formula; symmetry; system; functional; remark; result; lab value
BiIrSe; #14; -; DFT (r2SCAN); -; "lattice parameter a 6.582 Å; length of lattice vector b 6.345 Å; cell parameter along the c axis 6.598 Å; density 11.98 g cm⁻³; avg. NN distance rNN 2.581 Å; ∠(a, c) of the conventional cell 104.9 degrees"; BiIrSe (pyrite type, P213): density = 12.82 g/cm³ (298 K, ordered, X-ray density)
GaAlAsSb; Pmm2; (010) surface, 18.8 Å film; DFT (r2SCAN); -; CBM depth below vacuum 4.06 eV; -
ZnNiY2; #123; -; DFT (PBEsol); -; bulk modulus B 79 GPa; -
CuGd2O4; #139; -; DFT (PBEsol); -; V/N 12.5 Å3/atom; volume = 12.75 Å³/atom (diffraction)
CaZn2AlSi; I-4m2; -; r²SCAN+rVV10; -; V/N 17.9 Å3/atom; -
Pd2BaGeAs; #139; -; DFT (PBEsol); -; formation energy -0.77 eV atom⁻¹; -
CrTiCl6; -; nanosheet; AM05; -; highest spin moment of any atom 3.199 Bohr magnetons; -
A15 AlNb3; #223; Y at the Nb position (Y_Nb), 1/24 substitution; HISS; -; average DOS within approximately ±0.4 eV of the Fermi level 0.738 states/eV per atom; -
ThNa2P2; #164; -; hybrid DFT (HSE06); -; formation energy -0.99 eV atom⁻¹; -
GaRh5S8; #22; neutral Ga-on-Rh antisite (Ga_Rh) (6-fold site), 28-atom host supercell, chemical potentials taken from the elemental phases; rev-vdW-DF2; doubtful: it includes the strain energy of another functional's geometry; formation enthalpy -0.54 eV; -
AgHf; #129; (001) face, thickness t = 19.6 Å; DFT (PBEsol); -; surface formation energy 2.86 J/m2; -
Ga3AlRh4Li8; #215; -; WC; doubtful: it includes the strain energy of another functional's geometry; E_mix (ref. Li2RhGa and Li2RhAl, both F-43m) -0.869 meV/atom; -
InZr2Mg; #139; -; hybrid DFT (HSE06); -; calculated band-gap energy 0.00 eV; -
Ir3Mo2B5; #44; neutral C interstitial (C_i), 50-atom supercell; DFT (PBEsol); -; average DOS within approximately ±0.4 eV of the Fermi level 0.404 states/eV per atom; -
Sn2PdLa8; #12; -; SG4; doubtful: it includes the strain energy of another functional's geometry; formation energy -0.48 eV atom⁻¹; -
Ba3FeRuZnO9; P3m1; -; DFT (r2SCAN); not the ground state; magnetic moment 0.40 μ_B/atom; -
Al2Cu2S3Se; #5; Zn at the Al position (Zn_Al), 1/8 substitution; vdW-DF-cx; doubtful: it includes the strain energy of another functional's geometry; ΔE_sub 1.33 eV; -
rock-salt SnSe; -; As at the Sn position (As_Sn), 1/16 substitution; DFT (PBEsol); doubtful; ΔE_sub 1.38 eV; -
HfNiP; P63/mmc; (11-20) surface, 3.7 Å film; DFT (r2SCAN); -; "avg. NN distance rNN 2.370 Å; vertical distance between the film's topmost and bottommost nuclei 2.127 Å; minimum distance between any two atoms 2.281 Å"; -
AgAu3Sc2; -; (110) surface slab, approximately 12 Å thick, with Cu on the outermost Ag sites; hybrid DFT (HSE06); -; calculated band-gap energy 0.00 eV; -
BiNbTiZr5; #38; -; DFT (r2SCAN); doubtful: the cell and its end members may not have kept one structure; E_mix (ref. Ti6NbBi and Zr6NbBi, both Amm2) 1.886 meV/atom; -
NbRu2Al; P4/mmm; (110) surface, 6.5 Å film; DFT (LDA); -; work function 4.67 eV; -
Ti2NbCo3; Imma; neutral Ti-on-Nb antisite, 24-atom cell, from the pure elements; DFT (r2SCAN); -; formation enthalpy -0.33 eV; -
In6Mg5Sr; #65; (010) face, thickness t = 14.2 Å; DFT (LDA); doubtful; average DOS within approximately ±0.2 eV of the Fermi level 0.472 states/eV per atom; -
In3RhIr2TiZr2; #38; -; DFT (PBEsol); -; V/N 17.8 Å3/atom; -
WCaO4; #15; Zr at the Ca position (Zr_Ca), 1/4 substitution; r²SCAN+D3(BJ); -; ΔE_sub 2.02 eV; -
ordered Hf0.5Zr0.5S3; #6; -; PET-MAD-S 1.6+D3(BJ) (machine-learned potential); -; V/N 20.6 Å3/atom; -
W5NbCN5; #6; -; r²SCAN+SOC; -; average DOS within approximately ±0.4 eV of the Fermi level 0.411 states/eV per atom; -
Hf2As; #189; -; DFT (PBEsol); without LO-TO splitting; highest-frequency Γ mode without LO–TO splitting 285 1/cm; -
CaLa2Zn; P4/mmm; neutral La vacancy, 32-atom cell; HSE03; -; average DOS within approximately ±0.4 eV of the Fermi level 0.896 states/eV per atom; -
AlNaP2S6; #43; neutral S monovacancy (V_S) (site 1 of 3), 40-atom host supercell, chemical potentials taken from the elemental phases; SevenNet-0 (machine-learned potential); -; formation enthalpy 0.71 eV; -
Pt4BaGe12; #204; Al at the Ge position (Al_Ge), 4.17% Al-doped; DFT (PBEsol); doubtful: this method may have relaxed the cell to another structure than the given one; average DOS within approximately ±0.4 eV of the Fermi level 0.477 states/eV per atom; -